ordered MnSb<sub>0.75</sub>As<sub>0.25</sub> (P-6m2) by revTPSS => Fermi-level density of states 0.497 states/eV per atom, spin polarisation near the Fermi level -3.63 %, largest local magnetic moment (spin contribution) 3.341 μ_B
Sc6InAlN8 (P-42m) by DFT-r2SCAN => CBM effective mass 0.39 m₀
YGaAlN3 (Cc) by DFT-PBEsol => unit cell dimension a 10.18 Å, unit-cell parameter b 5.809 Å, cell length c 5.163 Å, calculated density 4.952 g/cm3, average nearest-neighbour interatomic distance 1.957 Å
breithauptite (NiSb), +1% (0001) biaxial strain by PET-MAD-S 1.6 (machine-learned potential) => minimum optical phonon frequency ω<sub>min</sub> at the Γ point (imaginary modes negative) 122.3 cm^-1
NiPd<sub>5</sub>Co<sub>10</sub> (Pm) by SevenNet-0 (machine-learned potential) => G<sub>Hill</sub> 40.71 GPa, aggregate Young's modulus Y (VRH) 113.0 GPa
NaGaTe2 (No. 140) by HSE06@PBE => calculated band gap E<sub>g</sub> 0.65 eV
ZnO (P6<sub>3</sub>/mmc) by PBE+D3(BJ) (remark: doubtful) => atomic volume 14.0 Å^3/atom [experiment: ZnO (P63mc): volume = 11.90 Å³/atom (298 K, diffraction)]
ordered W<sub>0.375</sub>Mo<sub>0.625</sub>N (P-3m1), at p = 6 GPa by CHGNet 0.3.0 (machine-learned potential) => atomic volume 10.1 Å^3/atom
Cd<sub>4</sub>Se<sub>2</sub>STe (Pmm2), -1.5% uniaxial strain parallel to [100] by r2SCAN+D3(BJ) => CBM effective mass 0.10 m₀
CuHFCl (R3m) by DFT (LDA) => atomic volume 15.4 Å^3/atom
NiAs-type CrSb (P6<sub>3</sub>/mmc), FM ordering by DFT-PBE => magnetization M 1.39 Bohr magnetons per atom
BiNbS2Se2, sheet, +3% biaxial strain in its plane by HSE06@PBE (remark: doubtful) => CBM depth below vacuum 4.56 eV